First-principles data

| Compound | Space group | Case | Theory | Remark | Result | experiment |
|---|---|---|---|---|---|---|
| tetragonal IrPt14CuSi8 | P-42m | (001) surface plane | r2SCAN meta-GGA | on the second side of (001), next to Pt | energy barrier for dissociating gaseous CH4 on the surface (r²SCAN) 1.39 eV; transition-state energy ETS for dissociative adsorption of CH4 (r²SCAN) 1.39 eV; r2SCAN dissociative adsorption energy of CH4 (adjacent fragments) 0.81 eV | - |
| rhombohedral CaBi2Se4 | R-3m | - | r2SCAN+rVV10 | - | volume 28.4 Å^3/atom | - |
| monoclinic BiAsO3 | P2/c | - | r2SCANh | - | calculated bandgap energy 3.94 eV | - |
| RhPt2Si6 | Immm | - | r2SCAN meta-GGA | - | bulk modulus K 173 GPa | - |
| rhombohedral K2Sn2O3 | R-3m | - | the study of doping limits (r2SCAN, against HSE06's band edges) | - | p-type doping limit above the VBM -0.70 eV | - |
| CdBe4Te5 | Cmc21 | - | r2SCAN+rVV10 | - | bulk modulus K 56 GPa | - |
| cubic Sr3Mg3Te2O12 | Ia-3d | - | r2SCAN+rVV10 | - | mass density 4.89 g/cc; formation energy ΔEcp relative to the most competing phases 48 meV per atom; cohesive energy Ec 5.04 eV/atom | - |
| hexagonal Al2Cr3N6 | P6_322 | - | r2SCAN meta-GGA | - | bulk modulus K 257 GPa | - |
| CuHg2GaS4 | I-4 | - | HSE06 hybrid DFT | - | volume 22.1 Å^3/atom | - |
| GeMo2O6 | P42/mnm | - | r2SCAN meta-GGA | - | enthalpy of formation -1.98 eV/atom | - |
| orthorhombic HfV2N3 | Immm | H_i | r2SCAN meta-GGA | - | binding energy (BE) of one additional H atom -1.99 eV; V(host + one H atom) − V(host) 5.5 Å3; change in total magnetic moment of the cell on adding one H atom 0.00 Bohr magnetons | - |
| FeGeSi30 | P1 | (110) surface, no spin | r2SCAN meta-GGA | may be polar | surface energy σ 1.49 J m-2 | - |
| orthorhombic ThW2SiC | Cmcm | - | r2SCAN meta-GGA | - | net magnetization 0.00 μB per atom | - |
| triclinic LiY7Cu16O32 | P1 | - | HSE06 hybrid DFT | - | volume 10.7 Å^3/atom | - |
| monoclinic K3VO3(O2) | Cm | (11-1) surface plane | r2SCAN meta-GGA | perhaps lowered by a distortion | surface energy σ 0.41 J m-2 | - |
| monoclinic CaLaAlGeN4 | P2_1 | - | HSE06 hybrid DFT | - | net magnetization 0.00 μB per atom | - |
| orthorhombic TiSn2O4 | Pbam | - | r2SCAN+rVV10 | - | net magnetization 0.00 μB per atom | - |
| Sr2Nb2O7 | P21 | - | r2SCAN meta-GGA | - | enthalpy of formation -3.20 eV/atom | - |
| c-Zr3N4 | - | V_N^0 | r2SCAN meta-GGA | - | M_tot(with vacancy) − M_tot(pristine) 0.00 Bohr magnetons | - |
| orthorhombic Sr5NiPd2Zn2 | Cmcm | - | r2SCAN meta-GGA | - | enthalpy of formation -0.35 eV/atom | - |
| monoclinic Lu6Hf3N10 | C2/m | - | r2SCAN meta-GGA | - | volume 13.2 Å^3/atom | - |
| tetragonal Pd11S2 | P-4m2 | - | r2SCAN, with faces that a learned potential relaxed and DFT didn't | - | formation energy of a 5 nm nanoparticle from MLIP-relaxed slabs (no DFT relaxation) 0.079 eV/atom | - |
| hexagonal BaAu5 | P6/mmm | - | r2SCAN meta-GGA | - | bulk modulus K 92 GPa | - |
| orthorhombic Ba2GeO4 | Pna2_1 | - | HSE06 hybrid DFT | - | volume 17.2 Å^3/atom | - |
| rhombohedral BaAcS2 | R-3m | - | r2SCAN meta-GGA | - | volume 30.4 Å^3/atom | - |
| Cs12HfSiTe2F16 | Cmmm | (110) surface | band alignment in G0W0 (on r2SCAN's bands) | the crystal distorts in a learned potential | G0W0 ionization potential of the most stable surface 4.06 eV; depth of the G0W0 quasiparticle conduction band edge below the vacuum level -0.77 eV | - |
| Y2PtTe2 | R-3m | - | r2SCAN meta-GGA | - | calculated bandgap energy 0.00 eV | - |
| LiVMoO6 | C2/m | - | r2SCAN+rVV10 | - | volume 11.9 Å^3/atom | - |
| hexagonal KBiO3 | P6_322 | - | HSE06 hybrid DFT | - | calculated bandgap energy 2.72 eV | KBiO3 (phase not stated): band gap = 2.04 eV |
| tetragonal Pt3Al | I4/mmm | - | r2SCAN meta-GGA | - | enthalpy of formation -0.60 eV/atom | Pt3Al (P4/mbm): formation enthalpy = -280 kJ/mol (quoted from the de Boer 1988 and Pretorius 1991 compilations) |
| monoclinic CsKBiS2 | Pc | - | r2SCAN+rVV10 | - | enthalpy of formation -1.00 eV/atom | - |
| orthorhombic B3AsP2 | Imm2 | - | HSE06+D3 | - | enthalpy of formation -0.40 eV/atom | - |